With HSE06, we obtain for tetragonal AlPdMg₅ (P4/mmm) (remark: doubtful: it includes the strain energy of another functional's geometry) a formation energy of -0.27 eV/atom.
Calculations on Co3SiAl2 (P4/mmm) with r2SCAN yield a volume of 11.0 Å³/atom.
Calculations on tetragonal Cu₃AsS₄ (I-42m) (+2% uniaxial strain along [100]) with HSE03 yield a volume of 18.6 Å³/atom. Measurements on unstrained Cu3AsS4 (Pmn21) find a volume of 18.37 Å³/atom (diffraction).
With PBEsol, we obtain for Co2Al2Ge (P-3m1) a lowest optical phonon at the zone centre (negative if imaginary) of 155.9 cm⁻¹.
With revM11, we obtain for tetragonal ZrMgN₂ (I4₁/amd) a theoretical band gap of 6.64 eV.
With PET-OMat-S (machine-learned potential), we obtain for cubic Ir₇Rh (Fm-3m) a lowest optical phonon at the zone centre (negative if imaginary) of 102.8 cm⁻¹.
Calculations on cubic ZrSi (F-43m) with PBEsol yield a volume of 27.2 Å³/atom. Measurements on ZrSi (Cmcm) find a volume of 17.49 Å³/atom (diffraction).
With HSE06, we obtain for monoclinic AlGaInAs₃ (Cc) a volume of 24.6 Å³/atom.
With r2SCAN, we obtain for Y8Si5C (I-4) (-1.2% biaxial strain in the (001) plane) (remark: without LO-TO splitting) a highest zone-center phonon frequency of 376 cm-1.
With evGW0@r²SCAN, we obtain for HBr phase III (at 1 GPa) a theoretical smallest direct gap of 8.054 eV.
Calculations on orthorhombic GaLuO₃ (Imma) with r2SCAN yield a mean electron effective mass of 0.39 m_e.
With PBEsol+SOC, we obtain for rhombohedral Al₃PdTi₂ (R-3m) a density of states within about 0.2 eV of the Fermi level of 0.894 states/eV per atom, a largest spin moment on one atom of 0.555 μB and a largest orbital moment on one atom, in size of 0.004 μB.
Calculations on orthorhombic In₃Cd₂NaBa₆ (Immm) (+2% biaxial strain in the (010) plane) with PET-OMAD-S (machine-learned potential) (remark: without LO-TO splitting) yield a highest zone-center phonon frequency of 121 cm-1.
Calculations on tetragonal ZnTiZr₄ (P4/mmm) with OFR2 yield a density of states within about 0.2 eV of the Fermi level of 1.238 states/eV per atom.
Calculations on orthorhombic Hf₂SnSiO₈ (Cmmm) (on the lattice of SnGe2SiO8) with HISS+SOC yield a theoretical smallest direct gap of 5.130 eV.
Calculations on NaSrSeCl (R3m) with MS2 yield a formation energy of -1.97 eV/atom.
With MACE-MPA-0 (machine-learned potential), we obtain for tetragonal MgK₂SiS₄ (I-42m) (remark: without LO-TO splitting) a highest zone-center phonon frequency of 475 cm-1.
Calculations on tetragonal Y₂SbO₂ (I4/mmm) with SevenNet-l3i5 (machine-learned potential) yield a lowest optical phonon at the zone centre (negative if imaginary) of 62.85 cm⁻¹.
With LDA+SOC, we obtain for tetragonal NiRh₂Hf (P4/mmm) a theoretical band gap of 0.00 eV.
With AM05, we obtain for tetragonal Zn₂HgMgSe₄ (P-4m2) a mean electron effective mass of 0.08 m_e.
With LAK, we obtain for γ''-NbNi3 (I4/mmm) a density of states within about 0.2 eV of the Fermi level of 0.426 states/eV per atom and a mean Fermi velocity of 3.979 10⁵ m/s.
With optPBE-vdW, we obtain for TiPt4 (I4/m) a density of states within about 0.4 eV of the Fermi level of 1.147 states/eV per atom.
With MN12-SX, we obtain for tetragonal SiO₂ (I-4) a theoretical smallest direct gap of 7.176 eV. In the lab, SiO2 (P42/mnm) shows an optical gap of 8.75 eV (single crystal, 290 K, optical absorption threshold).
Calculations on trigonal In₂AuPd (P-3m1) with r2SCAN yield a formation energy of -0.41 eV/atom.